Calculations on trigonal HfTaSnSe6 (#156) with rVV10 yield an elastic tensor component C33 of 43.62 GPa, an elastic tensor component C44 of 10.30 GPa and a ν (Hill average) of 0.257.
With PBEsol, we obtain for monoclinic CoPt2Ni (#10) (+1.2% biaxial strain in the (001) plane) (remark: without LO-TO splitting) a highest-frequency Γ mode without LO–TO splitting of 246 cm^-1.
Calculations on PdNiCl6 (R-3) with PBEsol (remark: not the ground state) yield a mean atomic volume of 19.6 Å3/atom.
Calculations on rhombohedral Y6MoO12 (#148) (-1.5% uniaxial strain along [11-20]) with r2SCAN+D3(BJ) yield an average high-frequency dielectric constant of 4.458 and a direction-averaged n(0) of 2.111.
Calculations on rhombohedral CdS (#160) with PBEsol (remark: without LO-TO splitting) yield a highest-frequency Γ mode without LO–TO splitting of 296 cm^-1. Experiment gives CdS (F-43m) a highest zone-centre phonon of 246 cm⁻¹ (film, 4.1 nm, 100 K, in situ resonant Raman).
With HSE06, we obtain for tetragonal ZrS (#109) a mean atomic volume of 17.5 Å3/atom. Experimentally, ZrS (P4/nmm) has a volume of 19.88 Å³/atom (diffraction).
Calculations on η-AuSn4 (Ccce) (+0.8% biaxial strain in the (010) plane) with SevenNet-l3i5 (machine-learned potential) yield a mean atomic volume of 26.5 Å3/atom. Experiment gives unstrained AuSn4 (Aea2) a volume of 24.84 Å³/atom (diffraction).
Calculations on SbS2 (C2/m) (+1% biaxial strain in the (001) plane, other dimensions held) with HSE06+D3(BJ) (remark: doubtful: the cell may not be fully relaxed; without LO-TO splitting) yield a highest-frequency Γ mode without LO–TO splitting of 514 cm^-1.
Calculations on monoclinic Na4LiInO4 (#5) with r²SCAN yield an effective mass of electrons of 0.39 m₀.
With LDA, we obtain for tetragonal SrRu2As2 (#139) a mean atomic volume of 18.5 Å3/atom.
With rev-vdW-DF2, we obtain for trigonal LaPtI (#164) (+2.25% biaxial strain in the (0001) plane, other dimensions held) a min. optical phonon freq. at Γ (imag. as negative) of 40.44 cm^-1.
With r²SCAN, we obtain for w-BN (+1% biaxial strain in the (11-20) plane, other dimensions held) an E_strained − E_unstrained of 3.577 meV atom⁻¹ and a direction-averaged in-plane stress σip (positive for tension) of 10.29 GPa.
Calculations on orthorhombic ordered Cd0.25Hg0.75Te (#38) with revPBE0 yield a mean atomic volume of 35.9 Å3/atom.
With TM, we obtain for cubic Hf4N (#221) a calculated VBM–CBM gap of 0.00 eV.
Calculations on monoclinic MgSbSe2I (#12) with PBEsol+D3(BJ) (remark: doubtful: it includes the strain energy of another functional's geometry) yield a formation energy from the elements of -0.80 eV per atom.
Calculations on monoclinic Li4Sr3SnPbN6 (#8) with r²SCAN (remark: without LO-TO splitting) yield a highest-frequency Γ mode without LO–TO splitting of 682 cm^-1.
Calculations on cubic LiScIrSb (#216) with HSE06 yield a calculated VBM–CBM gap of 1.39 eV.
With HSE12s, we obtain for L12 MnNi3 (+1.6% biaxial strain in the (001) plane) (remark: doubtful) a min. optical phonon freq. at Γ (imag. as negative) of 177.4 cm^-1.
Calculations on triclinic Sr4SnSi2GeO12 (#1) with GW (G0W0@HSE06) yield a calculated VBM–CBM gap of 5.83 eV.
With PBEsol, we obtain for rhombohedral La4Ti3O12 (#148) (-1.2% biaxial strain in the (11-20) plane) an E_strained − E_unstrained of 3.298 meV atom⁻¹ and a direction-averaged in-plane stress σip (positive for tension) of -3.724 GPa.
Calculations on rhombohedral TlBiS2 (#160) (on the lattice of TlBiSe2) with r²SCAN yield a min. optical phonon freq. at Γ (imag. as negative) of 27.83 cm^-1.
Calculations on tetragonal Cs2YbCl4 (#139) (at 3 GPa) with HSE06 (remark: without LO-TO splitting) yield a highest-frequency Γ mode without LO–TO splitting of 293 cm^-1.
Calculations on trigonal TiSnPtSe6 (#149) (at 6 GPa) with r2SCAN0 yield a calculated lowest direct bandgap of 1.153 eV.
With vdW-DF3-opt2, we obtain for tetragonal BeCu2GeSe4 (#121) a D(E) averaged from about 0.4 eV below to about 0.4 eV above EF of 0.237 states/eV per atom.